Within rev-vdW-DF2, monoclinic Sr2Mg2Au2Si3Ge (C2) is found to have an electronic DOS in a window of about ±0.2 eV centered on the Fermi energy of 0.258 states/eV per atom.
Within r2SCAN meta-GGA, tetragonal La2YInN (P4/mmm) is found to have an electronic DOS in a window of about ±0.4 eV centered on the Fermi energy of 0.466 states/eV per atom, a G_VRH of 49.90 GPa, an aggregate Young's modulus Y (VRH) of 122.7 GPa, a highest phonon frequency at q = 0 for the cell used in the calculation of 326.1 cm-1, a Poisson's ratio νH in the Hill approximation of 0.230 and a longitudinal wave velocity of the polycrystalline aggregate of 4.704 km s⁻¹.
Within MACE-MPA-0 (machine-learned potential), MgCdZnO3 (P3m1) (+0.75% uniaxial strain along [1-100]) is found to have a volume of 13.8 Å3/atom.
SnSi7 (I-42m) (-1% biaxial strain in the (001) plane) was studied in r2SCAN meta-GGA, where its strain perpendicular to the (001) plane equals 0.759 %.
orthorhombic Sc4CuAgGa6 (Fmm2) was studied in r2SCAN meta-GGA, where its mean interatomic distance between silver and its 3 nearest neighbouring atoms equals 2.527 Å.
Within GAM, trigonal CaInO6I (P312) is found to have a volume of 14.2 Å3/atom.
Within DFT (PBEsol), tetragonal CaNiN (P4_2/mmc) is found to have a volume of 14.3 Å3/atom. When CaNiN (P42/mmc) is measured, the volume is 14.98 Å³/atom (diffraction).
B2 MnPd (Pm-3m) ((001) in-plane biaxial strain of +2.4%) was studied in rev-vdW-DF2 (remark: not the ground state), where its calculated Eg equals 0.00 eV. Experimentally, unstrained MnPd (P4/mmm) has a band gap of 0 eV (metallic, no gap).
half-Heusler TiPtGe (F-43m) was studied in r2SCAN meta-GGA, where its unit-cell parameter a equals 5.950 Å, its D_calc equals 9.951 g/cm3, its mean nearest-neighbour distance equals 2.576 Å and its mean interatomic distance between germanium and its 4 nearest neighbouring atoms equals 2.576 Å. Experiment gives it a = 5.935 Å (powder, diffraction).
orthorhombic NiCu3 (Pmmm) was studied in r2SCAN meta-GGA, where its electron-phonon coupling strength λ equals 0.094 and its conduction-electron mean free path at 300 K equals 31.81 nm.
Within MACE-MPA-0 (machine-learned potential), trigonal In3BN3P (P3m1) ((11-20) in-plane biaxial strain of -1%) is found to have a lowest Γ-point phonon frequency excluding acoustic modes (imaginary reported as negative) of 45.48 cm-1.
rhombohedral BN (+1% strain applied along the [11-20] axis) was studied in GFN1-xTB (tight binding), where its calculated Eg equals 3.99 eV. Experiment gives unstrained BN (3-layer polytype, R3m) an optical gap of 5.95 eV (8 K, micro-photoluminescence).
Within r2SCAN meta-GGA, tetragonal NbPtSi (P4/nmm) is found to have a volume of 15.5 Å3/atom. Measurements on NbPtSi (Pnma) find a volume of 15.00 Å³/atom (diffraction).
orthorhombic Ag3Si (Cmmm) was studied in r²SCAN+SOC, where its heat of formation equals 0.25 eV atom⁻¹.
Within DFT (PBEsol), hexagonal YN (P6_3/mmc) (remark: without LO-TO splitting) is found to have a top zone-centre optical mode of 438 cm-1.
rhombohedral Rh4As4SeS3 (R3) was studied in r2SCAN meta-GGA, where its volume equals 16.7 Å3/atom.